Simulation summary

At the MACE-MPA-0+D3(BJ) (machine-learned potential) level, Cs2I3Rb [I4/mmm, no. 139] shows an elastic tensor component C44 of 2.12 GPa. At the SevenNet-l3i5 (machine-learned potential) level, ordered MnP0.5As0.5 [P-6m2, no. 187] shows an elastic tensor component C44 of 90.58 GPa, a polycrystalline Poisson's ratio ν (Hill average) of 0.298, a polycrystalline P-wave velocity of 5.232 km s⁻¹, a polycrystalline transverse sound velocity of 2.806 km s⁻¹ and a Debye temperature (elastic) of 382.1 K. At the MACE-MPA-0 (machine-learned potential) level, BaLiP [P-62m, no. 189] shows an elastic tensor component C44 of 27.76 GPa. At the PET-OMat-S (machine-learned potential) level, CaS6SnY2 [P-6m2, no. 187] shows an elastic tensor component C44 of 26.95 GPa. At the GFN1-xTB (tight binding) level, wurtzite InAs [P63mc] shows an elastic tensor component C44 of 11.39 GPa, a polycrystalline Poisson's ratio ν (Hill average) of 0.376, a Vickers hardness (empirical model) of 2.168 GPa, a polycrystalline P-wave velocity of 3.586 km s⁻¹, a polycrystalline transverse sound velocity of 1.600 km s⁻¹ and a Debye temperature (elastic) of 176.8 K. Experimentally, InAs (F-43m) has a Poisson's ratio of 0.282 (isotropic average of measured elastic constants), a longitudinal speed of sound of 4.2 km/s and a transverse speed of sound of 2.35 km/s. Experimentally, InAs (zinc blende, F-43m) has a microindentation hardness of 3.24 GPa (20 g load, PMT-3 microhardness tester). Experimentally, InAs (zincblende, F-43m) has a Debye temperature of 251 K (calorimetric, low-temperature limit). At the SevenNet-0 (machine-learned potential) level, C3Ge2Si3Sn2 [R3m, no. 160] shows an elastic tensor component C44 of 0.75 GPa. According to PET-OMat-S (machine-learned potential), ordered InP0.5Sb0.5 [R-3m, no. 166] has an elastic tensor component C44 of 22.96 GPa. According to PET-OMAD-S (machine-learned potential), Pb2HgS2Te [P3m1] has an elastic tensor component C44 of 11.27 GPa, a polycrystalline Poisson's ratio ν (Hill average) of 0.389, a polycrystalline P-wave velocity of 2.053 km s⁻¹, a polycrystalline transverse sound velocity of 0.875 km s⁻¹ and a Debye temperature (elastic) of 94.65 K. According to MACE-MPA-0 (machine-learned potential), AlIn2N3 [P-3m1] has an elastic tensor component C44 of 104.8 GPa, a polycrystalline Poisson's ratio ν (Hill average) of 0.279, a polycrystalline P-wave velocity of 6.786 km s⁻¹, a polycrystalline transverse sound velocity of 3.757 km s⁻¹ and a Debye temperature (elastic) of 552.8 K. At the PET-OMat-S (machine-learned potential) level, CrCo3 [R-3m] shows an elastic tensor component C44 of 89.27 GPa, a polycrystalline Poisson's ratio ν (Hill average) of 0.258, a polycrystalline P-wave velocity of 5.721 km s⁻¹, a polycrystalline transverse sound velocity of 3.269 km s⁻¹ and a Debye temperature (elastic) of 488.6 K. According to PET-OMat-S (machine-learned potential), PdSi2Zr [P4/mmm, no. 123] has an elastic tensor component C44 of 43.68 GPa and a polycrystalline Poisson's ratio ν (Hill average) of 0.406. At the PET-MAD-S 1.6 (machine-learned potential) level, ordered AlP0.5As0.5 [R3m, no. 160] shows an elastic tensor component C44 of 38.01 GPa. According to MACE-MPA-0 (machine-learned potential), Zr3Mo2Si3 [P63/mcm] has an elastic tensor component C44 of 54.95 GPa, a polycrystalline Poisson's ratio ν (Hill average) of 0.301, a polycrystalline P-wave velocity of 6.458 km s⁻¹, a polycrystalline transverse sound velocity of 3.447 km s⁻¹ and a Debye temperature (elastic) of 445.6 K. At the GFN1-xTB (tight binding) level, In4NP3 [R3m, no. 160] shows an elastic tensor component C44 of 19.62 GPa. At the MACE-MPA-0 (machine-learned potential) level, Au2PbSn2Zn [R3m, no. 160] shows an elastic tensor component C44 of 8.84 GPa. According to MACE-MPA-0 (machine-learned potential), GePd6Si2 [P-62m, no. 189] has an elastic tensor component C44 of 83.12 GPa, a polycrystalline Poisson's ratio ν (Hill average) of 0.382, a polycrystalline P-wave velocity of 4.836 km s⁻¹, a polycrystalline transverse sound velocity of 2.115 km s⁻¹ and a Debye temperature (elastic) of 289.4 K. At the MACE-MPA-0 (machine-learned potential) level, FePd [P-6m2] shows an elastic tensor component C44 of 48.23 GPa, a polycrystalline Poisson's ratio ν (Hill average) of 0.338, a polycrystalline P-wave velocity of 5.081 km s⁻¹, a polycrystalline transverse sound velocity of 2.514 km s⁻¹ and a Debye temperature (elastic) of 347.7 K. At the DFT (LDA) level, Ge2Se3Sn2Te [P4/mmm, no. 123] shows an elastic tensor component C44 of 21.56 GPa, a polycrystalline Poisson's ratio ν (Hill average) of 0.242, a polycrystalline P-wave velocity of 4.199 km s⁻¹, a polycrystalline transverse sound velocity of 2.450 km s⁻¹ and a Debye temperature (elastic) of 278.2 K. According to Stillinger-Weber (force field), Hg6S2SeTe3 [P31m, no. 157] has an elastic tensor component C44 of 15.64 GPa. According to DFT-r2SCAN, MgHgZnO3 [P3m1] has an elastic tensor component C44 of 14.27 GPa. At the SevenNet-0 (machine-learned potential) level, Ag2Co [P-3m1, no. 164] (remark: not the ground state) shows an elastic tensor component C44 of 17.36 GPa, a polycrystalline Poisson's ratio ν (Hill average) of 0.378, a polycrystalline P-wave velocity of 3.799 km s⁻¹, a polycrystalline transverse sound velocity of 1.685 km s⁻¹ and a Debye temperature (elastic) of 227.0 K. At the PET-OMat-S (machine-learned potential) level, N2SiW [P3m1, no. 156] shows an elastic tensor component C44 of 135.2 GPa, a polycrystalline Poisson's ratio ν (Hill average) of 0.264, a polycrystalline P-wave velocity of 7.175 km s⁻¹, a polycrystalline transverse sound velocity of 4.061 km s⁻¹ and a Debye temperature (elastic) of 612.9 K. According to DFT-PBEsol, rocksalt indium antimonide has an elastic tensor component C44 of 6.04 GPa. At the rigid-ion Morse (force field) level, Ba2O9SrTi3 [P-3m1, no. 164] shows an elastic tensor component C44 of 76.99 GPa, a polycrystalline Poisson's ratio ν (Hill average) of 0.270, a polycrystalline P-wave velocity of 7.045 km s⁻¹, a polycrystalline transverse sound velocity of 3.957 km s⁻¹ and a Debye temperature (elastic) of 563.6 K.